DFT results

Crystal  Symmetry  System  Method  Remark  Result  expt.
trigonal HfSSe  P-3m1  neutral V$_{S}$ center, 24-atom cell  HSEsol  doubtful: the moment doesn't fit the electron count, so bands are partly filled on this k-mesh  calculated energy separation between the highest filled and lowest empty states 0.000 eV; net spin magnetic moment per cell 1.5 μ_B; highest spin magnetic moment among all atomic sites 0.191 μ_B  -
InGa3Al2Sb6  P3m1  neutral Al vacancy (site 1 of 2), 36-atom cell  DFT (PBEsol)  doubtful: the moment doesn't fit the electron count, so bands are partly filled on this k-mesh  calculated energy separation between the highest filled and lowest empty states 0.000 eV  -
orthorhombic GeCu$_2$O$_4$  Fddd  -  PBEsol0  -  calculated energy separation between the highest filled and lowest empty states 3.768 eV; highest spin magnetic moment among all atomic sites 0.731 μ_B  GeCu2O4 (I41/amd): ordered moment = 0.89 μB (for Cu, 2 K, neutron powder diffraction)
21R-SiC  -  B$_{Si}$ center (site 3 of 7), 14.3% B  DFT (PBEsol)  -  calculated energy separation between the highest filled and lowest empty states 0.000 eV  -
orthorhombic SnSi$_4$Ge$_5$  Imm2  neutral Si$_{Ge}$ center (site 2 of 5), 30-atom cell  DFT-LDA  -  calculated energy separation between the highest filled and lowest empty states 0.072 eV  -
orthorhombic TiBaO$_3$  -  neutral V$_{Ba}$ center, under -2.4% of biaxial strain in the (001) plane, 30-atom cell  DFT (r2SCAN)  -  calculated energy separation between the highest filled and lowest empty states 0.000 eV  -
monoclinic WSSe  Cm  neutral V$_{W}$ center (next to 1 S and 5 Se), 24-atom cell  vdW-DF2  -  calculated energy separation between the highest filled and lowest empty states 0.000 eV  -
zinc-blende InAs  F-43m  neutral As interstitial, 32-atom cell  HSE03  doubtful: the moment doesn't fit the electron count, so bands are partly filled on this k-mesh  calculated energy separation between the highest filled and lowest empty states 0.000 eV; net spin magnetic moment per cell 0.789 μ_B; highest spin magnetic moment among all atomic sites 0.128 μ_B  -
monoclinic GaIn$_7$As$_8$  Pm  Sn$_{In}$ center (site 1 of 7), 7.14% Sn  DFT (PBEsol)  -  calculated energy separation between the highest filled and lowest empty states 0.000 eV  -
triclinic Ga$_7$As$_3$Sb$_4$  P1  neutral As$_{Ga}$ center (site 1 of 7), 28-atom cell  DFT (r2SCAN)  -  calculated energy separation between the highest filled and lowest empty states 0.000 eV  -
SnGe3  Pmn21  As substituting for Sn (site 1 of 2), 1 in 8  DFT-LDA  -  calculated energy separation between the highest filled and lowest empty states 0.000 eV  -
monoclinic In$_2$PAs  Cm  -  SCAN  -  calculated energy separation between the highest filled and lowest empty states 0.156 eV  -
orthorhombic GeSi$_3$O$_8$  Immm  Ag$_{Si}$ center (site 1 of 2), 1 in 9  PBE0  -  calculated energy separation between the highest filled and lowest empty states 0.000 eV  -
trigonal GeSi$_7$  P3m1  neutral Si$_{i}$ center, 32-atom cell  rVV10  -  calculated energy separation between the highest filled and lowest empty states 0.000 eV  -
trigonal ZrHfS$_4$  P-3m1  neutral Hf$_{i}$ center, 36-atom cell  PBE+D3(BJ)  -  calculated energy separation between the highest filled and lowest empty states 0.000 eV  -
trigonal AlInSb$_2$  P3m1  Sn$_{Al}$ center, under -1.2% of biaxial strain in the (0001) plane, 1 in 9  PBE+D3(BJ)  -  calculated energy separation between the highest filled and lowest empty states 0.000 eV  -